DFT results

Crystal; Space group; Method; Formation energy per atom [eV/atom]; experiment
Sc5Si3; P63/mcm, hexagonal; revPBE+D3; -0.87; formation enthalpy -719.1 kJ/mol (solute-solvent drop calorimetry at 1473 K)